compound	symmetry	case	method	remark	result	measured
LiLa2NbO6	P21/c, No. 14	-	HSE06	-	calculated smallest direct gap 5.164 eV	-
cubic GaN	-	+1.2% biaxial strain in the (110) plane	HSE06	-	calculated smallest direct gap 2.832 eV	unstrained GaN (zincblende, F-43m): band gap 3.27 eV (direct)
Sc2AlN3	I4/mmm, No. 139	-	PBE0	-	calculated smallest direct gap 2.188 eV	-
BaScAu2Ga2	P-3m1	-	HISS	without LO-TO splitting	maximum zone-center phonon frequency (no LO-TO splitting) 223 cm-1	-
LiTaIrAl	F-43m, No. 216	+4.5% biaxial strain in the (001) plane	PET-MAD-S 1.6 (machine-learned potential)	-	E_strain 39.46 meV per atom; average in-plane stress (tensile positive) 9.481 GPa	-
Cs4AuBr3	Cmmm, No. 65	-	LDA	-	calculated energy band gap 3.26 eV	-
ScInN2	R-3m	-	PET-OMAD-S (machine-learned potential)	-	incompressibility 184 GPa	-
IrCu8	I4/mmm	-	BEEF-vdW	-	volume per atom 12.6 Å^3/atom	-
CsRbGeBr4	I4mm, No. 107	-2% biaxial strain in the (110) plane	HSE06	-	calculated smallest direct gap 1.627 eV	-
CoPtCu10	C2/m, No. 12	at 3 GPa	EAM (force field)	-	lowest Γ-point phonon frequency excluding acoustic modes (imaginary reported as negative) 91.55 cm-1	-
Ga2AlAs3	P3m1, No. 156	at 1 GPa	PBEsol	-	volume per atom 22.5 Å^3/atom	-
Ca2Pt2Sn	Immm, No. 71	-	PET-MAD-S 1.6 (machine-learned potential)	-	volume per atom 22.7 Å^3/atom	-
NbWO4	Pm, No. 6	-	rVV10	-	volume per atom 12.2 Å^3/atom	-
ZrSeTe	C2/m, No. 12	-0.8% uniaxial strain along [100]	BEEF-vdW	-	average DOS within approximately ±0.2 eV of the Fermi level 0.135 states/eV per atom	-
Ag3Ge	Pm-3m, No. 221	-	PBEsol	-	E_f 0.07 eV atom⁻¹	-
SrAgSb	P-6m2, No. 187	-	TM	-	calculated energy band gap 0.00 eV	-
Co2HfSi2	I4/mmm, No. 139	-2% biaxial strain in the (110) plane	PBEsol	-	lowest Γ-point phonon frequency excluding acoustic modes (imaginary reported as negative) 138.8 cm-1	-
VAu2	I4/mmm, No. 139	-	PET-OMat-S (machine-learned potential)	not the ground state	incompressibility 127 GPa	-
Tl3In2I5	C2/m	-	PBEsol	-	volume per atom 40.2 Å^3/atom	-
PdPtTe2O6	P-1, No. 2	-	mBJ	-	calculated energy band gap 1.12 eV	-
Cu2SbAsS8	C2, No. 5	on the lattice of Cu2SbPS8	DD-r²SCANH	-	calculated energy band gap 1.81 eV	-
Co2ZnPb	Immm	-	PBEsol+DMFT	-	largest lasting magnetic moment of any d shell in the paramagnetic regime 0.346 μ_B; largest instantaneous d-shell moment m_inst 1.388 μ_B; quasiparticle mass enhancement 1.766	-
Cd2Zn3Se2Te3	R3m, No. 160	-	r²SCAN+D4	-	E_f -0.61 eV atom⁻¹	-
Cd3Zn3Se2Te4	Cm, No. 8	-	r²SCAN+D3(BJ)	-	volume per atom 29.2 Å^3/atom	-
ZrTa2TiSi2	Cm, No. 8	-	r2SCAN	-	electron-phonon coupling parameter 0.376; average distance an electron travels between collisions at room temperature 5.078 nm	-
LiCdPTe4	I-4, No. 82	-	HSE06	-	calculated energy band gap 1.37 eV	-
BaMn2PAs	I4mm, No. 107	-	PBEsol	-	elastic stiffness constant C13 64.29 GPa; elastic stiffness constant C33 116.2 GPa; elastic stiffness constant C44 55.21 GPa; largest local spin magnetic moment μ_spin 1.569 μ_B; polycrystalline Poisson's ratio ν (Hill average) 0.267; speed of sound (longitudinal, polycrystalline) 4.908 km/s	-
Ge3InGaTe6	R3m, No. 160	on the lattice of Ge3BiGaTe6	rVV10	-	lowest Γ-point phonon frequency excluding acoustic modes (imaginary reported as negative) 16.62 cm-1	-
BaZrO3	R-3, No. 148	-	DD-RSH-CAM	-	calculated energy band gap 7.24 eV	BaZrO3 (cubic perovskite, Pm-3m): band gap 5.3 eV
rhombohedral BaBiO3	R-3, No. 148	+1.6% uniaxial strain along [0001]	PBEsol	-	volume per atom 16.5 Å^3/atom	unstrained BaBiO3 (R-3): volume 16.58 Å³/atom (diffraction)
Ni2In3	P-3m1, No. 164	-	PBEsol+DMFT	-	largest lasting magnetic moment of any d shell in the paramagnetic regime 0.039 μ_B; largest instantaneous d-shell moment m_inst 0.953 μ_B; quasiparticle mass enhancement 1.212	-
TiNbGe	P4/nmm, No. 129	-	LDA (VWN)	-	average DOS within approximately ±0.2 eV of the Fermi level 0.651 states/eV per atom	-